Simulation summary

When VPtGa [P6_3/mmc] is calculated with r2SCAN (remark: not the ground state; doubtful), the energy of formation is -0.51 eV per atom.
When RhNiP [P4/nmm] is calculated with HSEsol, the density of states within about 0.2 eV of the Fermi level is 0.083 states/eV per atom.
We ran r2SCAN on NbCo4Ge6 [I-42m] and found that its volume is 14.4 Å³ per atom.
When Al2TaNbO8 [Cm] is calculated with SevenNet-0+D3(BJ) (machine-learned potential), the shear modulus (Hill average) is 71.68 GPa, the Young's modulus (Hill average) is 190.1 GPa, the Poisson's ratio (Hill average) is 0.326, the longitudinal speed of sound in a polycrystal is 7.256 km/s, the transverse speed of sound in a polycrystal is 3.688 km/s and the elastic Debye temperature is 538.0 K.
We ran MACE-MPA-0 (machine-learned potential) on HfCo4Ge6 [I-42m] and found that its volume is 14.8 Å³ per atom.
We ran r2SCAN on Sc2CoNiZn2 [C2/m] and found that its theoretical band gap is 0.00 eV.
When ZrTe [P-6m2] (+1.5% uniaxial strain along [1-100]) is calculated with v2-sregTM, the theoretical band gap is 0.00 eV.
We ran HSE06 on LaP [Pm-3m] (remark: doubtful) and found that its mean Fermi velocity is 5.001 10⁵ m/s.
We ran PBEsol on VAg3 [Pm-3m] and found that its volume is 16.5 Å³ per atom.
When SnAs [C2/m] is calculated with HSE06, the theoretical smallest direct gap is 0.507 eV.
We ran r²SCANh on ScInTe3 [Cmc21] and found that its theoretical band gap is 1.25 eV.
We ran r²SCAN+D3(BJ) on C6H12N2S4 [P-1] (remark: doubtful) and found that its hole mass (harmonic mean over directions) is 2.185 m_e.
We ran r²SCAN+D3(BJ) on CdClI [P2/m] and found that its theoretical band gap is 2.79 eV.
When Nb3CrN4 [R-3m] is calculated with LDA (remark: doubtful), the net moment is 0.23 μB per atom.
Measurements on Li3N (P6/mmm) find a static permittivity of 6 (along c, infrared reflectivity). When alpha-Li3N is calculated with PBEsol (remark: doubtful), the static permittivity is 11.0.
When SiGe [Pmma] is calculated with mBEEF, the volume is 21.1 Å³ per atom.
We ran r2SCAN on NiCo6Ag [P4/mmm] and found that its density of states within about 0.2 eV of the Fermi level is 0.703 states/eV per atom, its spin polarisation near the Fermi level is -65.66 %, its largest spin moment on one atom is 2.030 μB and its orbital moment of the most magnetic element is 0.085 μB.
We ran r2SCAN on CrN [I4/mmm] (+2% biaxial strain in the (110) plane, other dimensions held) and found that its net moment is 0.00 μB per atom.
We ran GLLB-SC on orthorhombic CdP2 (pressure: 3 GPa) and found that its mean electron mass is 0.52 electron masses.
When CdS [P6_3mc] (starting from the P63mc structure) is calculated with SevenNet-l3i5 (machine-learned potential), the energy relative to the P3m1 structure is 1.48 meV/atom.
When YRuPt [Imma] is calculated with r2SCAN, the density is 11.74 g/cm³, the mean distance to the nearest neighbour is 2.765 Å, the lattice constant a is 5.102 Å, the lattice constant b is 5.409 Å, the lattice constant c is 7.891 Å and the mean distance from the Pt site to its 6 nearest neighbours is 2.708 Å.
We ran PBEsol on Ta5Se4 [I4/m] and found that its density of states within about 0.2 eV of the Fermi level is 0.479 states/eV per atom, its shear modulus (Hill average) is 62.25 GPa, its Young's modulus (Hill average) is 163.4 GPa, its elastic constant C11 is 199.6 GPa, its elastic constant C12 is 121.5 GPa and its elastic constant C13 is 104.9 GPa.
We ran PBEsol on Rb4SiO4 [P-1] (uniaxial strain ∥ [100]: -2%) and found that its volume is 19.7 Å³ per atom.
We ran optB86b-vdW on Ti6Ga2Se [Fm-3m] (remark: doubtful: the gap is so narrow that the bands may be inverted) and found that its hole mass (harmonic mean over directions) is 0.638 m_e.